First-principles data

| compound | symmetry | case | measured | method | remark | result |
|---|---|---|---|---|---|---|
| trigonal Ge5C7 | P3m1, #156 | -1% biaxial strain in the (0001) plane | - | rVV10 | - | density of states N(E) averaged over approximately EF ± 0.4 eV 0.146 states/eV per atom; strain energy per atom 2.872 meV atom⁻¹; direction-averaged in-plane stress σip (positive for tension) -3.916 GPa |
| orthorhombic SiSbCl | Ima2, #46 | at 1 GPa | - | PBE+D3(BJ) | - | density of states N(E) averaged over approximately EF ± 0.2 eV 0.363 states/eV per atom |
| Tm4CdHgS8 | F-43m | - | - | DFT-LDA | - | formation enthalpy -1.5 eV/atom |
| orthorhombic CSi3O8 | Cmmm, #65 | - | - | DFT (PBEsol) | - | lowest optical phonon frequency at Γ (imaginary shown as negative) -652.9 cm^-1; ε∞ (isotropic average) 4.259 |
| willemite-II silicon nitride | - | -1.5% biaxial strain in the (110) plane | Si3N4 (amorphous): electron mass 0.5 m_e (film, approximate value) | GFN1-xTB (tight binding) | - | electron effective mass m* 0.74 m₀ |
| hexagonal ruthenium monosilicide (RuSi) | P6_3/mmc, #194 | - | - | DFT (PBEsol) | doubtful: it includes the strain energy of another functional's geometry | energy difference ΔE with respect to the P213 phase 269.3 meV atom⁻¹ |
| tetragonal silver indium telluride (AgInTe2) | P-4m2, #115 | - | AgInTe2 (I-42d): formation enthalpy -123 kJ/mol | rev-vdW-DF2 | - | formation enthalpy -0.2 eV/atom |
| Ga4Al2Sb2PN3 | Pm | +0.8% uniaxial strain along [001] | - | DFT (PBEsol) | - | longest Sb–neighbour distance in the first coordination sphere 2.764 Å; ⟨ε⊥⟩ -0.226 % |
| orthorhombic Al3PAs2 | Imm2, #44 | - | - | DFT-LDA | - | mean atomic volume 22 Å^3/atom |
| triclinic ScGaGeSiO7 | P1, #1 | - | - | r²SCAN+D3(BJ)-ATM | - | ε∞ (isotropic average) 3.446; n_avg (long-wavelength limit, mean over directions) 1.856 |
| trigonal YSc2N3 | P-3m1, #164 | - | - | DFT (PBE) | doubtful: the gap is so narrow that the bands may be crossed or inverted | calculated smallest valence-to-conduction band gap at the same k-point 0.765 eV |
| monoclinic In2Ga3Sc3N8 | Pm, #6 | - | - | DFT-LDA | doubtful: it includes the strain energy of another functional's geometry | formation enthalpy -1.1 eV/atom |
| monoclinic Mg3Zn4O7 | Cm, #8 | Cm order with 48% unlike pairs | - | LAK | - | calculated smallest valence-to-conduction band gap at the same k-point 2.335 eV |
| A15 Nb3Si | Pm-3n, #223 | - | Nb3Si (Pm-3m): volume 18.79 Å³/atom (diffraction) | DFT (PBE) | - | mean atomic volume 17 Å^3/atom |
| 2H-tungsten diselenide | - | - | band gap 1.2 eV (2H) | GW (G0W0 from PBE) | - | calculated band gap 1.2 eV |
| cubic ReAg | Pm-3m, #221 | - | - | r²SCAN+rVV10 | - | formation enthalpy 1.3 eV/atom |
| rock-salt SiC | Fm-3m | +3.6% uniaxial strain along [111], other dimensions held | - | revPBE | - | density of states N(E) averaged over approximately EF ± 0.2 eV 0.161 states/eV per atom; Fermi velocity averaged over the Fermi surface 5.838 10⁵ m/s |
| triclinic La4LuSc3O12 | P-1, #2 | - | - | r2SCAN meta-GGA | - | electron effective mass m* 1.44 m₀ |
| SbS | P63/mmc | - | - | LDA+SOC | - | density of states N(E) averaged over approximately EF ± 0.2 eV 0.466 states/eV per atom; Fermi velocity averaged over the Fermi surface 7.951 10⁵ m/s |
| HCdOCl | P63mc | - | volume 14.87 Å³/atom (diffraction) | DFT (PBE) | - | mean atomic volume 16 Å^3/atom |
| Zr2TaNbSi4 | P2/m | +2% biaxial strain in the (100) plane | - | r2SCAN meta-GGA | - | density of states N(E) averaged over approximately EF ± 0.2 eV 0.548 states/eV per atom; strain energy per atom 6.129 meV atom⁻¹; direction-averaged in-plane stress σip (positive for tension) 2.596 GPa |
| monoclinic AlGa2BN4 | Pm, #6 | - | - | DFT (PBE) | - | electron effective mass m* 0.28 m₀ |
| InGaO3 | R3c | - | - | GLLB-SC | - | electron effective mass m* 0.24 m₀ |
| cubic LiPb | Fd-3m, #227 | - | - | DFT (PBEsol) | doubtful | Fermi velocity averaged over the Fermi surface 6.234 10⁵ m/s |